First-principles data

Q: What does DFT-r2SCAN give for hexagonal Ca₃GeO₅ in P6₃mc?
A: The volume is 14.3 Å³/atom.

Q: What does r2SCAN+rVV10 give for tetragonal Tl₄Te₃Se in I4/mcm?
A: The volume is 31.1 Å³/atom.

Task: estimate the r2SCAN+U result for orthorhombic MgVO₃ in Cmcm.
Answer: volume 13.9 Å³/atom
Experimentally, MgVO3 (Cmmm) has a volume of 13.88 Å³/atom (diffraction).

Task: estimate the DFT-r2SCAN result for DyAl2 in Fd-3m.
Answer: volume 20.0 Å³/atom

Task: estimate the r2SCAN+rVV10 result for monoclinic Nd₅O₄(TeO₃)₂Cl₃ in C2/m.
Answer: volume 18.1 Å³/atom

Q: What does DFT-r2SCAN give for tetragonal U₂N₂Te in I4/mmm?
A: The volume is 19.5 Å³/atom.
In the lab, it shows a volume of 19.80 Å³/atom (diffraction).

Task: estimate the DFT-r2SCAN result for orthorhombic Nb₅InC₂ in Immm.
Answer: volume 15.2 Å³/atom

Q: What does r2SCAN+rVV10 give for orthorhombic Cu₂SO₄ in Fddd?
A: The volume is 12.1 Å³/atom.

Q: What does rev-vdW-DF2 give for monoclinic KSbP₂Se₆ in P2₁?
A: The volume is 27.2 Å³/atom.
In the lab, it shows a volume of 27.52 Å³/atom (diffraction).

Q: What does DFT-r2SCAN give for TiCo3Ga2 in P-3m1?
A: The volume is 12.1 Å³/atom.

Task: estimate the DFT-r2SCAN result for orthorhombic La₇Sn₃N₂ in Cmmm.
Answer: volume 27.6 Å³/atom

Q: What does r2SCAN0 give for monoclinic LaYO₂(O₂) in Cm?
A: The volume is 14.0 Å³/atom.

Task: estimate the DFT-HSE06 result for monoclinic BaGa₂As₂ in P2₁/c.
Answer: volume 26.0 Å³/atom
As measured, BaGa2As2 (P21/c) has a volume of 25.62 Å³/atom (200 K, diffraction).

Q: What does DFT-r2SCAN give for tetragonal Rh₄Zn₃Sn in P4/mmm?
A: The volume is 14.1 Å³/atom.

Q: What does DFT-HSE06 give for rhombohedral Mg₃Al₂Se₆ in R3̄m?
A: The volume is 23.6 Å³/atom.

Task: estimate the DFT-r2SCAN result for SrLaSi4 in I-4m2.
Answer: volume 22.4 Å³/atom

Q: What does r2SCAN+rVV10 give for HfSiTe3 in Pnma?
A: The volume is 31.2 Å³/atom.

Task: estimate the r2SCAN+rVV10 result for orthorhombic CsSmCdSe₃ in Cmcm.
Answer: volume 31.8 Å³/atom
As measured, it has a volume of 31.66 Å³/atom (153 K, diffraction).

Task: estimate the r2SCAN+rVV10 result for hexagonal Nb₄H₃Se₂S₆ in P6̄m2.
Answer: volume 16.6 Å³/atom

Task: estimate the r2SCAN+rVV10 result for monoclinic Na₂NpSe₃ in C2/m.
Answer: volume 25.6 Å³/atom

Task: estimate the DFT-HSE06 result for monoclinic Cu₂CdGeTeS₃ in C2.
Answer: volume 22.1 Å³/atom

Task: estimate the DFT-r2SCAN result for rhombohedral Ca₂Pt₃O₈ in R3̄m.
Answer: volume 13.2 Å³/atom
In the lab, it shows a volume of 13.13 Å³/atom (diffraction).

Q: What does DFT-r2SCAN give for monoclinic CuGaTeS in Cc?
A: The volume is 22.6 Å³/atom.

Task: estimate the DFT-r2SCAN result for Heusler Pd₂MnSb.
Answer: volume 16.7 Å³/atom
Measurements on it find a volume of 16.57 Å³/atom (diffraction).